Calculated properties

According to an independent-particle absorption spectrum (r²SCAN+U), Ca2 Cu1 O6 Ta1 (P2<sub>1</sub>/c) has a theoretical maximum solar cell efficiency for a film 100 nm thick of 28.8 %.

At the hybrid DFT (HSE06) level, Al1 P1 Te4 (P-42c) shows a calculated energy gap of 1.03 eV.

At the r²SCAN+rVV10 level, Ta3 Te2 (I4/mmm) shows a hyperbolic bandwidth of 0.27 eV, a metric chroma (C*) of 3, a CIELAB L* of 74, an a* (CIE 1976 L*a*b*) of 0.00, a CIELAB yellow-blue coordinate b* of 3 and a minimum plasma frequency over polarization directions of 1.76 eV.

At the r²SCAN, with independent particles level, LaTbSbS (R3m) shows a thin-film extinction coefficient (k) at λ = 193 nm of 1.79 and a real part of the film's complex refractive index at 193 nm of 1.97.

According to G0W0 from r²SCAN, Sc2AsTe (P63/mmc) (start: r²SCAN) has a G0W0 quasiparticle lifetime of electrons 2 eV above the Fermi level of 3.0 fs, an electron inelastic mean free path λ at 2 eV in the G0W0 approximation of 0.7 nm, an inelastic lifetime τ of 2 eV holes in the G0W0 approximation of 16.5 fs, a hot-hole inelastic mean free path λ<sub>h</sub> at 2 eV from one-shot GW of 7.5 nm and an electron inelastic mean free path λ at 5 eV in the G0W0 approximation of 0.6 nm.

At the DFT (r2SCAN) level, Ca4 N8 Nb1 Ta3 (P2/m) shows a ΔE<sub>f</sub> of -1.43 eV per atom.

At the Boltzmann equation in r²SCAN level, Gd2Si2O7 (Fd-3m) (temperature: 300) (remark: without scattering by spins) shows a r2SCAN direction-averaged lattice thermal conductivity κ<sub>L</sub> at 300 K of 5.9 W m⁻¹ K⁻¹, a r2SCAN BTE phonon thermal conductivity κ<sub>ph</sub> in the direction of poorest heat conduction at 300 K of 5.86 W m⁻¹ K⁻¹ and a lattice thermal conductivity anisotropy ratio κ<sub>max</sub>/κ<sub>min</sub> at 300 K (BTE, r2SCAN) of 1.00.

According to DFT (r2SCAN), TiVFe4Si2 (R-3m) (no spin) has a mean atomic volume of 11.0 Å³/atom.

According to DFT (PBEsol), Au4 Be3 (I4/mmm) has an electrical resistivity due to phonon scattering at 300 K along the least resistive direction of 9.14 uOhm cm, a maximum-to-minimum directional resistivity ratio of 1.17, a ρ<sub>ph</sub>(77 K) from Ziman's resistivity formula of 1.76 uOhm cm, a phonon-limited TCR at 300 K of 0.367 % per K, a Drude scattering time τ at 300 K of 7.6 fs and an unscreened plasma energy ħω_p calculated with the PBEsol functional of 8.21 eV.

According to DFT (r2SCAN), C2 Dy3 Nd3 Pb2 (R-3m) has a mean atomic volume of 25.1 Å³/atom.

At the hybrid DFT (HSE06) level, In2S3 (P3112) shows a calculated energy gap of 1.76 eV. Experimentally, In2S3 (beta, tetragonal, I41/amd) has a band gap of 2.0 eV (single crystal, optical absorption).

According to DFT (r2SCAN), YCo3O6 (C2/m) has a shear modulus μ of 95 GPa and a Young's modulus (Y) of 240 GPa.

According to r²SCAN+U, Fe3 Li3 Na3 O16 P4 (I2<sub>1</sub>3) has a calculated energy gap of 3.21 eV.

According to B3LYP, Bi2BeO4 (Fddd) has a magnetic moment of 0.00 μB/atom.

At the r²SCAN+U level, the (10-14) face of B2 Ni1 O6 Zn1 (R-3) (no spin) shows a surface energy σ of 1.00 J/m^2.

According to r²SCAN+rVV10, Ag3Sn (P63/mmc) has a mass per unit volume of 9.94 g/cm^3, an energy relative to the most stable decomposition products of 3 meV per atom, an E<sub>coh</sub> of 3.24 eV per atom and a DOS at the Fermi level of 0.26 per eV per atom. In experiments on Ag3Sn (Cu3Ti type (oP8), Pmmn), the density is 9.93 g/cm³.